Simulation summary

Calculations on CsMn<sub>2</sub>F<sub>5</sub> (space group #97) with r²SCAN yield a maximum on-site magnetic moment of 4.08 Bohr magnetons, a μ<sub>0M</sub> of 0.00 T and an energy change from FM to the most stable non-FM ordering of -52 meV per magnetic atom.

Calculations on SrSiO<sub>3</sub> (space group #14) with r²SCAN yield a cell volume per atom of 14.7 Å^3/atom. Experimentally, SrSiO3 (C2/c) has a volume of 14.92 Å³/atom (293 K, diffraction).

With r2SCAN+rVV10, we obtain for B<sub>2</sub>P<sub>3</sub> (space group #8) a density ρ of 2.86 g cm⁻³, a formation energy ΔE<sub>cp</sub> relative to the most competing phases of 25 meV per atom and an atomisation energy per atom of 5.02 eV per atom.

Calculations on RbNi(SeH)Se (space group #64) with r2SCAN+rVV10 yield a cell volume per atom of 21.8 Å^3/atom.

With r²SCAN, we obtain for Cs<sub>2</sub>NaLaAs<sub>2</sub> (space group #137) a ΔH<sub>f</sub> of -0.94 eV per atom.

With r2SCAN+rVV10, we obtain for AlSiTe<sub>3</sub> (space group #162) a ΔH<sub>f</sub> of -0.32 eV per atom.

With r²SCAN, we obtain for FeTiTe2 (space group P-3m1) a ΔH<sub>f</sub> of -0.39 eV per atom.

Calculations on LiCaSb (space group #62) with r²SCAN yield a cell volume per atom of 24.6 Å^3/atom.

Calculations on Cs2CaFeZr2F14 (space group Amm2) with r2SCAN+U yield a density ρ of 4.15 g cm⁻³ and a formation energy ΔE<sub>cp</sub> relative to the most competing phases of 15 meV per atom.

Calculations on KTlTe<sub>2</sub> (space group #140) with r2SCAN+rVV10 yield a density ρ of 6.04 g cm⁻³, a formation energy ΔE<sub>cp</sub> relative to the most competing phases of 6 meV per atom and an atomisation energy per atom of 2.73 eV per atom.

Calculations on TcI<sub>2</sub>Cl<sub>2</sub> (space group #13) with r²SCAN yield a maximum on-site magnetic moment of 1.92 Bohr magnetons, a μ<sub>0M</sub> of 0.00 T and an energy change from FM to the most stable non-FM ordering of -29 meV per magnetic atom.

With r²SCAN, we obtain for LuMgAl (space group P-62m) (no spin) a shear modulus μ of 50 GPa and a modulus of elasticity of 119 GPa.

Calculations on HfTi<sub>3</sub>Al<sub>2</sub> (space group #187) with GGA-PBEsol yield a logarithmic average phonon frequency ω<sub>log</sub> of 18.6 meV, a London magnetic penetration depth of the defect-free crystal of 72 nm, a clean-limit coherence length of 230 nm, a relative width of the superconducting gap distribution on the Fermi surface of 59 % and a λ<sub>ep</sub>⟨(ħω)²⟩ of 224 meV².

With PBE+U, we obtain for Cr<sub>3</sub>O<sub>5</sub> (space group #15) a ΔH<sub>f</sub> of -2.24 eV per atom.

With r²SCAN, we obtain for VMnGe (space group #189) a density ρ of 6.86 g cm⁻³, a formation energy ΔE<sub>cp</sub> relative to the most competing phases of 29 meV per atom, an atomisation energy per atom of 4.20 eV per atom and a DOS at E<sub>F</sub> of 0.43 per eV per atom.

With DD-r2SCANH with spin-orbit coupling, we obtain for N2IO6Br (space group P1) a calculated band gap E<sub>g</sub> of 4.17 eV.

Calculations on the (11-21) ZrMoP surface (space group #189) with r²SCAN yield a specific surface energy of 2.24 J m-2.

With r²SCAN, we obtain for AlB2-type CrB2 (space group P6/mmm) (no spin) a density ρ of 5.51 g cm⁻³, an atomisation energy per atom of 5.51 eV per atom and a DOS at E<sub>F</sub> of 0.77 per eV per atom. As measured, CrB2 (C32, P6/mmm) has a density of 5 g/cm³.

Calculations on CsRb<sub>2</sub>Au<sub>3</sub>As<sub>2</sub> (space group #166) with HSE06 yield a calculated band gap E<sub>g</sub> of 1.68 eV.

With r²SCAN, we obtain for Ba<sub>2</sub>TiGe<sub>2</sub> (space group #72) a density ρ of 4.78 g cm⁻³, a formation energy ΔE<sub>cp</sub> relative to the most competing phases of 65 meV per atom, an atomisation energy per atom of 3.94 eV per atom and a DOS at E<sub>F</sub> of 0.08 per eV per atom.

Calculations on CsFe<sub>4</sub>As<sub>3</sub>P (space group #38) with r²SCAN yield a maximum on-site magnetic moment of 2.75 Bohr magnetons, a μ<sub>0M</sub> of 0.00 T, a magnitude of the spin polarisation P at the Fermi energy of 0.0 % and an energy change from FM to the most stable non-FM ordering of -214 meV per magnetic atom.

Calculations on As<sub>2</sub>O<sub>5</sub> (space group #15) with r²SCAN yield a ΔH<sub>f</sub> of -1.13 eV per atom. In the lab, As2O5 (orthorhombic, P212121) shows a formation enthalpy of -924.9 kJ/mol (298.15 K).

With r²SCAN, we obtain for CdMnOF2 (space group I212121) a magnetic moment per atom of 0.00 μB per atom.

Calculations on KCuThS3 (space group Cmcm) with GGA-PBEsol yield a magnetic moment per atom of 0.00 μB per atom.